Formula	Symmetry	Theory	Result	measured
monoclinic Fr₅IrO₆	#12	HSE06	sizes of the largest moments within atomic spheres (Ir) 0.79 μB; sizes of the largest moments within atomic spheres (O) 0.21 μB	-
Sr2Ti2Sb2OF2	I4/mmm	HSE06	sizes of the largest moments within atomic spheres (Ti) 0.65 μB	-
Cu2PdF8	P21/c	HSE06	sizes of the largest moments within atomic spheres (Cu) 0.81 μB	-
orthorhombic Ni₃MoO₄(TeO₃)₂	#19	HSE06	sizes of the largest moments within atomic spheres (Ni) 1.71 μB	-
AgCoF3	P-1	HSE06	sizes of the largest moments within atomic spheres (Co) 2.65 μB	-
cubic BaMnF₆	#225	HSE06	sizes of the largest moments within atomic spheres (Mn) 2.53 μB	-
tetragonal CaZn₂MnF₈	#82	HSE06	sizes of the largest moments within atomic spheres (Mn) 4.40 μB	-
Ba4AgI2Br	P2/m	HSE06	sizes of the largest moments within atomic spheres (Ag) 0.13 μB	-
Co3W(PO4)6	P1	HSE06	sizes of the largest moments within atomic spheres (Co) 3.18 μB; sizes of the largest moments within atomic spheres (O) 0.40 μB	-
CsAgIrF6	C2	HSE06	sizes of the largest moments within atomic spheres (Ir) 0.54 μB	-
LiMnInF6	P42nm	HSE06	sizes of the largest moments within atomic spheres (Mn) 4.27 μB	-
rhombohedral Rb₂AlTe₃O₁₂	#166	HSE06	sizes of the largest moments within atomic spheres (O) 0.15 μB	-
orthorhombic strontium cobaltite	#33	HSE06	sizes of the largest moments within atomic spheres (Co) 0.96 μB	SrCoO3 (cubic perovskite, Pm-3m): ordered moment 2.5 μB (single crystal, for Co, high-pressure synthesis)
VCl3	P-1	HSE06	sizes of the largest moments within atomic spheres (V) 1.74 μB	-
trigonal Tl₃Mg₂MnCl₉	#164	HSE06	sizes of the largest moments within atomic spheres (Mn) 4.47 μB	-
TiVCl6	P-31m	HSE06	sizes of the largest moments within atomic spheres (V) 2.24 μB	-
monoclinic Li₄CoCrO₆	#5	HSE06	sizes of the largest moments within atomic spheres (Cr) 1.65 μB; sizes of the largest moments within atomic spheres (Co) 0.99 μB	-
monoclinic Ag₂CuZnF₆	#14	HSE06	sizes of the largest moments within atomic spheres (Cu) 0.83 μB	-
monoclinic bismuth chromite	#14	HSE06	sizes of the largest moments within atomic spheres (Cr) 2.39 μB	BiCrO3 (monoclinic distorted perovskite, C2/c): ordered moment 2.55 μB (powder, for Cr, neutron diffraction)
Li2Ni3RhO8	C2/m	HSE06	sizes of the largest moments within atomic spheres (Ni) 1.61 μB; sizes of the largest moments within atomic spheres (Rh) 0.52 μB	-
monoclinic CaCu₂GaF₈	#12	HSE06	sizes of the largest moments within atomic spheres (Cu) 0.44 μB	-
monoclinic K₂NaCdF₆	#14	HSE06	sizes of the largest moments within atomic spheres (Cd) 0.23 μB; sizes of the largest moments within atomic spheres (F) 0.22 μB	-
tetragonal NiFeGaO₄	#91	HSE06	sizes of the largest moments within atomic spheres (Fe) 4.04 μB; sizes of the largest moments within atomic spheres (Ni) 1.71 μB; sizes of the largest moments within atomic spheres (O) 0.20 μB	-
Ba4FeRe2O12	C2/m	HSE06	sizes of the largest moments within atomic spheres (Fe) 3.50 μB	-
triclinic Mg₂TcN₃	#2	HSE06	sizes of the largest moments within atomic spheres (Tc) 0.59 μB	-
monoclinic Ag₃NiBr₈	#12	HSE06	sizes of the largest moments within atomic spheres (Ni) 1.65 μB; sizes of the largest moments within atomic spheres (Ag) 0.31 μB; sizes of the largest moments within atomic spheres (Br) 0.27 μB	-
monoclinic ZnMnF₄	#9	HSE06	sizes of the largest moments within atomic spheres (Mn) 4.25 μB	-
trigonal RbNiFeF₆	#149	HSE06	sizes of the largest moments within atomic spheres (Fe) 4.13 μB; sizes of the largest moments within atomic spheres (Ni) 1.76 μB	-
ZnNiMnO4	P4122	HSE06	sizes of the largest moments within atomic spheres (Mn) 2.64 μB; sizes of the largest moments within atomic spheres (Ni) 1.69 μB	-
tetragonal KCeTiO₄	#129	HSE06	sizes of the largest moments within atomic spheres (Ce) 0.93 μB	-
BiMg30CoO32	P4/mmm	HSE06	sizes of the largest moments within atomic spheres (Co) 1.87 μB	-
tetragonal ZrWO₄	#141	HSE06	sizes of the largest moments within atomic spheres (W) 1.11 μB	-